DFT results

## LiYF4 (space group P4/nbm)
r²SCAN results
average volume per atom: 11.7 Å³ per atom
lab value: LiYF4 (I41/a): volume 11.93 Å³/atom (diffraction)

## ZnBe2N2 (space group R-3m)
HSE results
calculated electronic band gap: 1.72 eV

## SnAsI (space group R3m)
derived from a calculation of effective masses (r2SCAN on HSE06+D3's structure, without spin-orbit coupling) results
mean in-plane me* (r²SCAN): 0.31 m₀

## CsRb2OBr (space group P4/mmm)
r2SCAN+rVV10 results
calculated EP at the smallest direct gap: 0.08 eV
calculated blueshift of the optical absorption onset from the electronic band gap: 2.25 eV